{"compound": "fluorite-type CoSi2", "space_group": "Fm-3m", "system": "(001) in-plane biaxial strain of +1.2%", "method": "PW91", "remark": "doubtful", "average in-plane stress (tensile positive) [GPa]": 2.179}
{"compound": "HfGeSi2O8", "space_group": "C2", "method": "DFT-PBEsol", "theoretical density [g/cm3]": 3.585, "average nearest-neighbour interatomic distance [Å]": 1.673, "conventional unit-cell parameter β [°]": 90.93}
{"compound": "CsCl-type RbI", "space_group": "Pm-3m", "experiment": "RbI (Fm-3m): highest zone-centre phonon = 76 cm⁻¹ (film, far-infrared transmission)", "method": "DFT-PBE", "remark": "without LO-TO splitting", "highest-frequency Γ mode without LO–TO splitting [cm-1]": 52}
{"compound": "beta-NiZn", "space_group": "Pm-3m", "experiment": "volume = 12.30 Å³/atom (diffraction)", "method": "DFT (LDA)", "cell volume per atom [Å³ per atom]": 11}
{"compound": "BaSnPCl", "space_group": "R3m", "method": "DFT-PBEsol", "remark": "without LO-TO splitting", "highest-frequency Γ mode without LO–TO splitting [cm-1]": 249}
{"compound": "IrSi2", "space_group": "Fm-3m", "system": "+2.4% strain along [001], no Poisson relaxation", "method": "DFT (r2SCAN)", "remark": "without LO-TO splitting", "highest-frequency Γ mode without LO–TO splitting [cm-1]": 299}
{"compound": "PtNi3Si4", "space_group": "R3", "system": "(0001) in-plane biaxial strain of -4.5%", "method": "DFT-PBE", "DOS within ~0.2 eV of E_F [states/eV per atom]": 0.461, "energy relative to the unstrained structure [meV per atom]": 32.35, "average in-plane stress (tensile positive) [GPa]": -8.840}
{"compound": "Hg2AsBr", "space_group": "P3m1", "method": "DFT-PBEsol", "remark": "doubtful", "average nearest-neighbour interatomic distance [Å]": 2.644}
{"compound": "TaNbMo3", "space_group": "R3m", "method": "DFT-PBE", "DOS within ~0.2 eV of E_F [states/eV per atom]": 0.530}
{"compound": "W2Sn2Se7Te", "space_group": "P3m1", "method": "PET-OMAD-S (machine-learned potential)", "remark": "doubtful: it includes the strain energy of another functional's geometry", "formation energy from the elements [eV per atom]": -0.2}
{"compound": "Li2InSn", "space_group": "Fm-3m", "system": "at p = 2 GPa", "method": "DFT-PBEsol", "cell volume per atom [Å³ per atom]": 18}
{"compound": "Sn2NbTiO6", "space_group": "I4mm", "system": "-1.5% biaxial strain in the (001) plane", "method": "DFT-PBEsol", "strain perpendicular to the (001) plane [%]": 3.034}